Simulation summary

- β-AgMgSb: LDA calculated VBM–CBM gap 0.00 eV; vs experiment: AgMgSb (I-4c2): band gap = 0.16 eV (estimate from experiment)
- Mg2Hg2S3Se (R3m), -2% biaxial strain in the (11-20) plane: HISS calculated VBM–CBM gap 1.47 eV
- Sn3InO (Pm-3m): PBEsol calculated VBM–CBM gap 0.00 eV
- ordered W0.25Mo0.75 (Immm): PBEsol+DMFT calculated VBM–CBM gap 0.00 eV
- Ga2Sc2AlN5 (R3m), at 6 GPa: GW (G0W0@HSE06) calculated VBM–CBM gap 1.96 eV
- AgCuAl2Se4 (I-42m): HSE06 calculated VBM–CBM gap 1.78 eV
- Be2Zn3CdSe3STe2 (P1): PBEsol calculated VBM–CBM gap 1.44 eV
- ZrP2 (P6/mmm): r2SCAN calculated VBM–CBM gap 0.00 eV
- CuAlTe2 (Pm), at 1 gigapascals: rVV10 calculated VBM–CBM gap 0.34 eV; vs experiment: CuAlTe2 (I-42d) at ambient pressure: band gap = 2.06 eV
- Ag4SnSb (C2/m): HSE06 calculated VBM–CBM gap 0.00 eV
- In2AlBAs4 (Amm2), (001)-plane biaxial strain: +0.75%: PBEsol+D3(BJ) calculated VBM–CBM gap 0.00 eV
- Bi2WO6 (Aea2), uniaxially strained by -1.5% along [010]: LDA calculated VBM–CBM gap 2.09 eV
- La4O (Pm-3m), (110)-plane biaxial strain: -2.4%: HSE06 calculated VBM–CBM gap 0.00 eV
- Ba3Ti2O7 (Fmm2), -0.75% uniaxial strain along [010]: HSE06 calculated VBM–CBM gap 3.91 eV
- MgZnSe2 (I-42d): HSE06 calculated VBM–CBM gap 3.03 eV
- CaAl2O4 (P2_1/m): B1WC calculated VBM–CBM gap 6.65 eV